Experimentally, Nb3Sb (Pm-3n) has a volume of 18.24 Å³/atom (diffraction). MS1 predicts that A15 Nb3Sb has a volume per atom of 18.2 Å³ per atom.
TM predicts that BeZn2S3 (P3m1) (at 1 GPa) has a volume per atom of 17.4 Å³ per atom.
vdW-DF3-opt1 gives Ga2PdAgTi2 (No. 187) a volume per atom of 15.4 Å³ per atom.
r2SCAN gives Ge3C (P3m1) a volume per atom of 17.1 Å³ per atom.
PBEsol predicts that Ni2IrSr2 (No. 71) has a volume per atom of 20.1 Å³ per atom.
r2SCAN gives monoclinic copper germanium sulfide (No. 9) ((010) in-plane biaxial strain of +1.5%) a volume per atom of 18.6 Å³ per atom.
r2SCAN gives Sc2NbVO7 (Cm) a volume per atom of 13.5 Å³ per atom.
LDA predicts that ordered Cd0.6Zn0.4Se0.4Te0.6 (No. 44) ((010) in-plane biaxial strain of -2%) has a volume per atom of 27.9 Å³ per atom.
PET-OMat-S (machine-learned potential) gives GaAl3P2As2 (Amm2) a volume per atom of 22.2 Å³ per atom.
HSE06 predicts that CuAu4 (No. 139) has a volume per atom of 16.5 Å³ per atom.
PBEsol gives ordered Hf0.5Zr0.5RuSb (No. 115) (uniaxial strain ε = +2.4% along [110]) a volume per atom of 20.6 Å³ per atom.
LDA predicts that ScMgNO (No. 123) (uniaxial strain ε = +2.4% along [001]) has a volume per atom of 10.3 Å³ per atom.
HSE06 gives Al5N2As3 (No. 160) a volume per atom of 17.4 Å³ per atom.
PET-MAD-S 1.6 (machine-learned potential) gives AuAgNa2F4 (No. 6) a volume per atom of 13.8 Å³ per atom.
PET-OMAD-S (machine-learned potential) gives Zn3InMgCa (No. 139) a volume per atom of 19.8 Å³ per atom.
PET-OMat-S (machine-learned potential) gives SnTi4MgC2 (No. 187) a volume per atom of 15.3 Å³ per atom.
rVV10 predicts that Y4O4I3Br (Cm) has a volume per atom of 25.4 Å³ per atom.
r2SCAN predicts that GaIn2BSb2P2 (No. 25) has a volume per atom of 24.4 Å³ per atom.
PET-MAD-S 1.6 (machine-learned potential) predicts that InBAl6N8 (P3m1) has a volume per atom of 10.5 Å³ per atom.
r2SCAN gives TiGeSi2O8 (No. 71) ((001) in-plane biaxial strain of -1.6%) a volume per atom of 8.6 Å³ per atom.
optB86b-vdW predicts that Ti5C2N3 (No. 187) has a volume per atom of 10.1 Å³ per atom.
EAM (force field) predicts that Cu7Au (No. 225) has a volume per atom of 12.5 Å³ per atom.
AM05 gives OsNaCsO4 (No. 82) ((100) in-plane biaxial strain of -0.5%) a volume per atom of 23.9 Å³ per atom.
HSE06 predicts that Sc2PBi (P63/mmc) (at 1.5 GPa) has a volume per atom of 22.1 Å³ per atom.
HSE06 predicts that Sc2SbBi (No. 194) (at 1 GPa) has a volume per atom of 26.0 Å³ per atom.
PBEsol predicts that Rh4TiAl3 (No. 123) has a volume per atom of 13.5 Å³ per atom.
PET-MAD-S 1.6 (machine-learned potential) predicts that wurtzite-kesterite silver zinc tin sulfide ((001) in-plane biaxial strain of +1.5%) has a volume per atom of 23.4 Å³ per atom.
HSE03 predicts that HfZr3CN3 (Pm-3m) has a volume per atom of 12.1 Å³ per atom.
GFN1-xTB (tight binding) gives Al6PAs5 (No. 21) ((001) in-plane biaxial strain of -0.75%) a volume per atom of 21.5 Å³ per atom.
MS-PBEl predicts that Ga3NAs2 (No. 156) ((10-10) in-plane biaxial strain of -1.2%) has a volume per atom of 18.9 Å³ per atom.
rev-vdW-DF2 gives RbCl2 (No. 139) a volume per atom of 34.0 Å³ per atom.
EAM (force field) gives Ti4WCo3 (P4/mmm) a volume per atom of 14.9 Å³ per atom.